First-principles data

Compound, Space group, System, experiment, Theory, Remark, Result
monoclinic K2O4Zn3, C2/c, "nitrogen incorporated on the oxygen sublattice (site 1 of 2), 1 in every 16 substituted", -, DFT-HSE06, doubtful, computed widest band gap in the vicinity of the Fermi level 1.961 eV
Al5P3As2, C2, "neutral As vacancy, 30-atom cell", -, DD-r2SCANH, doubtful, computed widest band gap in the vicinity of the Fermi level 1.014 eV
rhombohedral O12ReSc6, R-3, "neutral helium interstitial, 38-atom host supercell", -, DFT-PBEsol, -, computed widest band gap in the vicinity of the Fermi level 2.073 eV; computed occupied-unoccupied gap 0.000 eV
orthorhombic SSeTeZn3, Imm2, "chlorine incorporated on the selenium sublattice, 1 in every 5 substituted", -, DFT-HSE06, -, computed widest band gap in the vicinity of the Fermi level 1.937 eV; computed occupied-unoccupied gap 0.000 eV
orthorhombic Mg7O8Zn, Pmmm, "neutral magnesium monovacancy (site 3 of 4), 32-atom host supercell", -, DFT-r2SCAN, -, computed widest band gap in the vicinity of the Fermi level 4.481 eV; computed occupied-unoccupied gap 0.000 eV
triclinic As2Bi6S11Sb, P1, near pair, -, PBE0-1/3, "doubtful: the cells may differ in a second way, such as a distortion that only some of them made, so their differences needn't come from the stated change", computed widest band gap in the vicinity of the Fermi level 1.835 eV; computed occupied-unoccupied gap 1.835 eV
cubic Nb3Sb2Te5, I-43m, "tantalum incorporated on the niobium sublattice, 1 in every 12 substituted", -, DFT-r2SCAN, -, computed widest band gap in the vicinity of the Fermi level 1.020 eV; computed occupied-unoccupied gap 1.020 eV
monoclinic Cr2O8RbSc, C2/m, -, -, HLE16, -, computed widest band gap in the vicinity of the Fermi level 2.276 eV; computed occupied-unoccupied gap 2.276 eV
tetragonal HgMgS2, I-42d, "bromine incorporated on the sulfur sublattice, 1 in every 16 substituted", -, DFT-HSE06, -, computed widest band gap in the vicinity of the Fermi level 2.130 eV; computed occupied-unoccupied gap 0.000 eV
tetragonal Cd4MnSe4Te, I-4, -, -, DFT-PBEsol, -, computed widest band gap in the vicinity of the Fermi level 0.263 eV; computed occupied-unoccupied gap 0.263 eV
rhombohedral calcium metastannate, R-3, "magnesium incorporated on the calcium sublattice, 1 in every 14 substituted", "undoped CaSnO3 (R-3): band gap = 4.4 eV (powder, optical absorption)", HSE12, -, computed widest band gap in the vicinity of the Fermi level 5.227 eV; computed occupied-unoccupied gap 5.227 eV
monoclinic Mo2O9Zn3, P21/m, "indium incorporated on the molybdenum sublattice (site 2 of 2), 1 in every 4 substituted", -, DFT-r2SCAN, -, computed widest band gap in the vicinity of the Fermi level 2.546 eV; computed occupied-unoccupied gap 0.081 eV
rhombohedral AgBr6Na2Sb, R3, -, -, DFT (LDA), -, computed widest band gap in the vicinity of the Fermi level 1.760 eV; computed occupied-unoccupied gap 1.760 eV
CuInTe2, I-42d, "Mo substituting for In, 1 in 8", undoped CuInTe2 (I-42d): band gap = 1.06 eV, DFT-HSE06, -, computed widest band gap in the vicinity of the Fermi level 0.808 eV; computed occupied-unoccupied gap 0.808 eV; net spin magnetisation per cell 1 μ_B; max. atomic spin moment ms 0.871 μ_B
monoclinic HfSSe3Zr, P2/m, "neutral zirconium monovacancy (next to 2 S and 4 Se), 24-atom host supercell", -, r2SCAN+rVV10, -, computed widest band gap in the vicinity of the Fermi level 0.712 eV; computed occupied-unoccupied gap 0.712 eV
rhombohedral Ca2LaNbO6, R3, -, -, DFT-r2SCAN, -, computed widest band gap in the vicinity of the Fermi level 4.245 eV; computed occupied-unoccupied gap 4.245 eV